Calculated properties

Task: estimate the DFT-LDA result for tetragonal SrScSb (space group I4/mmm, No. 139) (remark: doubtful: it includes the strain energy of another functional's geometry).
Answer: ΔEf -0.85 eV/atom

Task: estimate the HSE06 hybrid DFT result for CuAl2-type Ta2Ni (space group I4/mcm).
Answer: calculated energy band gap 0.00 eV
When Ta2Ni (I4/mcm) is measured, the band gap is 0 eV (C16, a metal, no gap).

Q: What does M05-2X give for trigonal ordered Mg₀.₅Cd₀.₅S₀.₅Se₀.₅ (space group P3m1, No. 156) (+2% biaxial strain in the (0001) plane)?
A: The calculated Eg (direct) is 4.519 eV.

Q: What does r2SCAN meta-GGA give for ScHfCu4 (space group P4/mmm) (remark: doubtful)?
A: The ħω_p,c is 2.008 eV and the ρλ along the c-axis is 73.75 10⁻¹⁶ Ω m².

Q: What does r2SCAN+SOC give for monoclinic HfSnSSe₃ (space group Cm, No. 8) (remark: doubtful)?
A: The me* is 0.41 m_0.

Q: What does TM give for tetragonal silver tetraiodozincate (space group P4̄2m, No. 111)?
A: The ΔEf is -0.46 eV/atom.

Task: estimate the SOGGA11 result for Co3CuN (space group Pm-3m).
Answer: volume per atom 10.6 A^3/atom

Task: estimate the rVV10 result for CO2 (space group R-3m) (remark: without LO-TO splitting).
Answer: top zone-centre optical mode 2248 cm⁻¹
Experimentally, CO2 (alpha-CO2 (cubic), Pa-3) has a highest zone-centre phonon of 2344 cm⁻¹ (film, 65 K, infrared transmission spectroscopy).

Task: estimate the HSE06 hybrid DFT result for YCuNiP2 (space group I-4m2).
Answer: calculated energy band gap 0.00 eV

Q: What does r2SCAN meta-GGA give for tetragonal barium antimonate (space group P4/mmm, No. 123) (+2% biaxial strain in the (001) plane, other dimensions held)?
A: The lowest zone-center optical phonon frequency (negative if imaginary) is 118.0 cm⁻¹.

Q: What does DFT (PBEsol) give for hexagonal Ti₄InO₂S (space group P6̄m2, No. 187) (on the lattice of Ti4InN2S)?
A: The near-Fermi-level density of states (DOS, window half-width ≈ 0.2 eV) is 0.665 states/eV per atom.

Q: What does r2SCAN meta-GGA give for cubic Pt₄Mg₃In₅ (space group P4̄3m, No. 215) (remark: doubtful)?
A: The near-Fermi-level density of states (DOS, window half-width ≈ 0.4 eV) is 0.415 states/eV per atom and the energy of mixing ΔE_mix (reference states: PtIn₂ and PtMg₂, both in space group Fm3̄m) is -35.52 meV per atom.

Q: What does r2SCAN meta-GGA give for orthorhombic SrCd₄Se₂S₃ (space group Immm, No. 71) (remark: without LO-TO splitting)?
A: The top zone-centre optical mode is 297 cm⁻¹.

Task: estimate the MS-PBEl result for Heusler ZrRu₂Sn (-1% biaxial strain in the (001) plane) (remark: doubtful: so small a gap may close between the k-points).
Answer: calculated energy band gap 0.05 eV

Q: What does optB88-vdW give for monoclinic TaTiGeSi₃ (space group C2, No. 5) (remark: doubtful: it includes the strain energy of another functional's geometry)?
A: The ΔEf is -0.33 eV/atom.

Q: What does DFT (PBEsol) give for monoclinic NaInS₂ (space group C2, No. 5)?
A: The polycrystalline transverse sound velocity is 2.132 km/s and the elastic Debye temperature θD is 250.2 K.